We ran WC on CdMgO3Zn in Imm2, orthorhombic and found that its calculated Eg (direct) is 0.678 eV. We ran PBE0@PBE on LaBi2O4Cl in P4/mmm (+2.25% shear strain between [110] and [001]) and found that its calculated Eg (direct) is 3.420 eV. Experiment gives unstrained LaBi2O4Cl (P21/c) a band gap of 2.79 eV (powder, optical absorption edge). When a two-dimensional structure of tungsten(IV) sulfide (constrained to the WSe2 lattice) is calculated with HSE06 hybrid DFT, the calculated Eg (direct) is 1.755 eV. We ran HSE06 hybrid DFT on MoS4W in P-6m2, hexagonal and found that its calculated Eg (direct) is 2.016 eV. In the lab, MoS4W (alloy, P63/mmc) shows a smallest direct gap of 1.92 eV (80 K, reflectance). When V2Mo2O11 in R-3m (-0.5% uniaxial strain along [0001]) is calculated with PBE0, the calculated Eg (direct) is 2.444 eV. We ran HSE06 hybrid DFT on La2YAlO6 in R-3 and found that its calculated Eg (direct) is 6.326 eV. We ran DFT (PBE) on InAlPSb in Pmm2 (+0.75% biaxial strain in the (010) plane) and found that its calculated Eg (direct) is 0.233 eV. We ran HSE06 hybrid DFT on MoSSe in P-6m2, hexagonal ([1-100], [0001] shear strain component = +6.75%) and found that its calculated Eg (direct) is 1.210 eV. We ran HSE06@PBE on antifluorite dilithium telluride in Fm-3m, cubic and found that its calculated Eg (direct) is 3.937 eV. When MgGeP2 in I-42d is calculated with HSE06@PBE, the calculated Eg (direct) is 2.050 eV. Experiment gives MgGeP2 (sphalerite, F-43m) a band gap of 2.0 eV. When GeO8SiSn2 in Pmmm, orthorhombic (+0.8% [100] uniaxial strain) is calculated with HSE06@PBE, the calculated Eg (direct) is 2.651 eV. When Cu2InGaO4 in P-3m1 (at 3 GPa) is calculated with HSEsol, the calculated Eg (direct) is 3.040 eV. When InN2Y in R-3m, rhombohedral is calculated with GW (G₀W₀@PBEsol), the calculated Eg (direct) is 2.645 eV. We ran HSE06 hybrid DFT on wurtzite magnesium monoxide (-3% biaxial strain parallel to (11-20)) and found that its calculated Eg (direct) is 5.077 eV. When unstrained MgO (rocksalt, Fm-3m) is measured, the band gap is 7.5 eV (direct). We ran HSE06 hybrid DFT on O8SiTi3 in Pm, monoclinic and found that its calculated Eg (direct) is 4.569 eV. We ran HSE06 hybrid DFT on Cd3SeTe2 in P3m1, trigonal and found that its calculated Eg (direct) is 1.207 eV. We ran HSE06 hybrid DFT on Cd5Se4Te in I-4m2, tetragonal and found that its calculated Eg (direct) is 1.392 eV. In experiments on CdSe0.8Te0.2 (alloy, P63mc), the band gap is 1.56 eV (film, optical absorption). We ran DFT (PBE) on LaO6Pb2Ta in C2/m, monoclinic (+1.5% biaxial strain parallel to (001)) and found that its calculated Eg (direct) is 1.937 eV. We ran GW (G₀W₀@LDA) on NaH in Fm-3m and found that its calculated Eg (direct) is 6.781 eV. We ran DFT-LDA on Pb2SiGeN4 in P3m1 (+2% biaxial strain in the (0001) plane) and found that its calculated Eg (direct) is 1.306 eV. When m-zirconium(IV) oxide (+0.8% biaxial strain parallel to (010)) is calculated with PBE0@PBE, the calculated Eg (direct) is 6.399 eV. As measured, unstrained ZrO2 (monoclinic, P21/c) has a smallest direct gap of 5.3 eV (electron energy loss spectroscopy). We ran GW (G₀W₀@PBE) on barium metatitanate in Amm2, orthorhombic (+1% biaxial strain parallel to (001)) and found that its calculated Eg (direct) is 4.492 eV. Experiment gives unstrained BaTiO3 (tetragonal, P4mm) a smallest direct gap of 3.05 eV (single crystal, 298 K, from k^2 extrapolation, optical absorption edge). When HgO3Pt in Cmcm, orthorhombic (at 4 GPa) is calculated with r2SCAN meta-GGA, the calculated Eg (direct) is 0.179 eV. We ran PBE0 on Be2S4SeZn3 in R3m, rhombohedral and found that its calculated Eg (direct) is 4.724 eV.